| crystal | space group | case | method | remark | result | experimental value |
|---|---|---|---|---|---|---|
| Ta4W | R-3m, #166 | -3% uniaxial strain along [11-20] | MACE-MPA-0 (machine-learned potential) | - | minimum optical phonon frequency ω_min at the Γ point (imaginary modes negative) 115.2 cm^-1 | - |
| C2Ge3Si6Sn | Fmm2, #42 | - | HSE12s | - | V/N 18.5 Å³ per atom | - |
| In2Ni | I4/mcm, #140 | - | optB86b-vdW | doubtful | D(E) averaged from about 0.2 eV below to about 0.2 eV above E_F 0.453 states/eV per atom | - |
| AsCoLa | I4_1md, #109 | - | DFT-HSE06 | - | Hill-averaged shear modulus G_H 57.02 GPa; VRH Young's modulus 140.1 GPa; single-crystal elastic constant C11 153.7 GPa; single-crystal elastic constant C12 47.41 GPa; single-crystal elastic constant C13 46.25 GPa; single-crystal elastic constant C33 189.9 GPa | - |
| BaLa3Zn2 | P4mm, #99 | - | PET-OMat-S (machine-learned potential) | - | Hill-averaged shear modulus G_H 14.98 GPa; VRH Young's modulus 37.37 GPa; single-crystal elastic constant C11 43.15 GPa; single-crystal elastic constant C12 20.51 GPa; single-crystal elastic constant C13 16.38 GPa; single-crystal elastic constant C33 32.32 GPa | - |
| PbTe4Zn3 | P-43m, #215 | - | mBEEF | - | V/N 33.3 Å³ per atom | - |
| MoNiGe | P-6m2 | - | DFT-HSE06 | - | V/N 13.3 Å³ per atom | - |
| Al3Ca3Ga2Zn | P-62m, #189 | on the lattice of Ca3ZnAl3Sn2 | HSEsol | - | D(E) averaged from about 0.2 eV below to about 0.2 eV above E_F 0.383 states/eV per atom | - |
| Fe6GeSn | P4/mmm, #123 | on the lattice of Fe6AlGe | PET-OMat-S (machine-learned potential) | - | minimum optical phonon frequency ω_min at the Γ point (imaginary modes negative) 111.0 cm^-1 | - |
| AlN3ScY | P3m1, #156 | -0.8% uniaxial strain along [1-100] | DFT (LDA) | - | computed bandgap energy 0.24 eV | - |
| YGaCO | P63mc | - | DFT-r2SCAN | - | V/N 13.7 Å³ per atom | - |
| GeO4Zr | Cmmm, #65 | -0.75% biaxial strain in the (010) plane | DFT-PBEsol | - | V/N 11.0 Å³ per atom | unstrained GeO4Zr (I41/a): volume = 10.41 Å³/atom (diffraction) |
| Ag2MgSe4Si | I-4, #82 | - | PET-MAD-S 1.6 (machine-learned potential) | without LO-TO splitting | highest-frequency Γ mode without LO–TO splitting 388 cm^-1 | - |
| BNi2Rh3Ti3 | P-62m, #189 | - | vdW-DF2 | - | D(E) averaged from about 0.4 eV below to about 0.4 eV above E_F 0.641 states/eV per atom | - |
| BiInS2 | C2/m, #12 | - | DFT (LDA) | - | D(E) averaged from about 0.4 eV below to about 0.4 eV above E_F 0.144 states/eV per atom | - |
| BC4CuN4 | P-43m, #215 | -1.2% biaxial strain in the (111) plane | r2SCAN+D3(BJ) | without LO-TO splitting | highest-frequency Γ mode without LO–TO splitting 2326 cm^-1 | - |
| AsGaInSb | P4mm, #99 | +1.5% biaxial strain in the (001) plane | optPBE-vdW | - | V/N 28.0 Å³ per atom | - |
| ScZn2 | P6/mmm | - | rSCAN | - | D(E) averaged from about 0.2 eV below to about 0.2 eV above E_F 0.592 states/eV per atom; Fermi velocity averaged over the Fermi surface 5.292 10⁵ m/s | - |
| Al2PSb | R3m, #160 | -1.5% biaxial strain in the (10-10) plane | DFT-r2SCAN | without LO-TO splitting | highest-frequency Γ mode without LO–TO splitting 433 cm^-1 | - |
| AlBrI2 | Cm, #8 | - | PET-OMAD-S+D3(BJ) (machine-learned potential) | - | V/N 33.8 Å³ per atom | - |
| BiIS | C2/m, #12 | - | r2SCAN+D3(BJ) | without LO-TO splitting | highest-frequency Γ mode without LO–TO splitting 286 cm^-1 | BiIS (Pnma): highest zone-centre phonon = 284 cm⁻¹ (film, Raman) |
| Sr4TlZn | P4/mmm, #123 | - | DFT-r2SCAN | - | V/N 39.0 Å³ per atom | - |
| CoMg5 | P4/mmm, #123 | - | DFT-r2SCAN | - | product of resistivity and electron mean free path along the c direction 11.26 10⁻¹⁶ Ω m² | - |
| cubic CZr | - | -3% biaxial strain in the (110) plane | PET-OMAD-S (machine-learned potential) | - | V/N 12.2 Å³ per atom | unstrained CZr (Fm-3m): volume = 12.98 Å³/atom (298 K, diffraction) |